Calculated properties

AlInN2 in Pmn21 by vdW-DF2 => theoretical smallest direct gap 0.824 eV; vs measured: Al0.5In0.5N (alloy, wurtzite, P63mc): optical gap = 2.56 eV (film, sputtered on sapphire, degenerate n-type 10^20-10^21 cm-3, Burstein-Moss shifted)
Cu2Bi2O2SSe in P4mm, under uniaxial strain of +2.4% in the [001] direction by HSE06+D3(BJ) => theoretical smallest direct gap 1.727 eV, energy relative to the unstrained cell 2.304 meV/atom, uniaxial stress, positive in tension 1.989 GPa; vs measured: unstrained BiCuOS0.5Se0.5 (alloy, P4/nmm): band gap = 0.89 eV (infrared diffuse reflectance)